Al3O6Sc (space group R3, #146) was studied in HSE06, where its theoretical direct band gap equals 7.199 eV.

CdHgSTe (space group R3m, #160) was studied in PBEsol, where its volume equals 29.4 Å³/atom.

Within PBEsol, Hf2ZrNb2N5 (space group Immm) (+2.25% biaxial strain in the (001) plane) is found to have a density of states N(E) averaged over approximately EF ± 0.2 eV of 0.463 states/eV per atom, an E_strained − E_unstrained of 17.69 meV atom⁻¹ and a mean in-plane stress σ∥ (positive = tensile) of 10.85 GPa.

Within LAK, Ba3Ga3O14Si2Ta (space group P321, #150) is found to have a theoretical band gap of 4.75 eV.

WZ InP (+1% isotropic strain within the (0001) plane) was studied in HSE03, where its theoretical direct band gap equals 1.355 eV. In experiments on InP (P63mc), the band gap is 1.42 eV (nanostructure, 300 K, photoluminescence).

KSe2Ti (space group R3m, #160) was studied in rSCAN (remark: doubtful: it includes the strain energy of another functional's geometry), where its ΔHf equals -1.39 eV atom⁻¹.

BiPTa2O4S4 (space group Cm) was studied in PBEsol, where its directional harmonic mean hole mass ⟨1/mh*⟩⁻¹ equals 1.571 m₀.

Within LDA, GeO6SiSn (space group P2, #3) is found to have a ΔHf of -2.08 eV atom⁻¹.

FeMnMo2 (space group P4/mmm, #123) was studied in LDA, where its theoretical band gap equals 0.00 eV.

Within SCAN, BaSb2 (space group Pa-3, #205) is found to have a density of states N(E) averaged over approximately EF ± 0.4 eV of 1.307 states/eV per atom.

N3TaW2 (space group R32, #155) (+3% biaxial strain in (0001), no Poisson relaxation) was studied in PBEsol, where its density of states N(E) averaged over approximately EF ± 0.2 eV equals 0.491 states/eV per atom, its E_strained − E_unstrained equals 46.30 meV atom⁻¹ and its mean in-plane stress σ∥ (positive = tensile) equals 22.54 GPa.

Within PBE, GeO4Zr (space group P21/m, #11) (under uniaxial strain of +1% in the [010] direction) is found to have an E_strained − E_unstrained of 0.507 meV atom⁻¹ and a uniaxial tensile stress (negative in compression) of 1.636 GPa.

Fe (space group Fm-3m, #225) (+3% isotropic strain within the (110) plane) was studied in r2SCAN, where its net magnetic moment μ equals 2.61 μB per atom. Experimentally, unstrained Fe (Im-3m) has a saturation moment per atom of 2.22 μB (magnetization).

Within PBEsol, GaInLu2O6 (space group P-3m1, #164) (fixed Sc2InGaO6 cell) is found to have an average distance from each atom to its closest neighbor of 2.067 Å and a Lu-site bond length averaged over the 5 nearest neighbours of 2.037 Å.

FeIn4MnO8 (space group F-43m, #216) (+2% biaxial strain in (001), no Poisson relaxation) was studied in MACE-MPA-0 (machine-learned potential) (remark: not the ground state), where its E_strained − E_unstrained equals 9.545 meV atom⁻¹ and its mean in-plane stress σ∥ (positive = tensile) equals 5.243 GPa.

Within r2SCAN, Cd4SSe2Te (space group Pmm2, #25) (under uniaxial strain of +3% in the [100] direction) is found to have a longest Se–neighbour distance in the first coordination sphere of 2.679 Å and a mean ε_trans of -1.105 %.